Computed values

When chalcopyrite ZnSiP₂ in I4̄2d is calculated with LDA, the elastic stiffness coefficient c44 is 75.62 GPa.
When a sheet of TiTe2 in R3m (2 layers) is calculated with PBE+SOC (remark: doubtful), the vacuum work function is 5.22 eV. In experiments on TiTe2 (1T-CdI2 type, P-3m1), the work function is 5.5 eV ((001) face, very-low-energy electron diffraction).